DFT results

[r2SCAN+rVV10] BaAgSi (P-6m2): average volume per atom = 27.6 Å3/atom
[DFT (r2SCAN)] monoclinic dizirconium oxide phosphate (C2/m, no. 12): average volume per atom = 13.3 Å3/atom [measured: Zr2O(PO4)2 (Cmce): volume 13.06 Å³/atom (diffraction)]
[r2SCAN+rVV10] GaAlTe2 (Cm): total magnetic moment per atom = 0.00 μB/atom
[DFT (r2SCAN)] trigonal MgAl2Ge2 (P-3m1, no. 164): shear modulus = 40 GPa, Young modulus = 100 GPa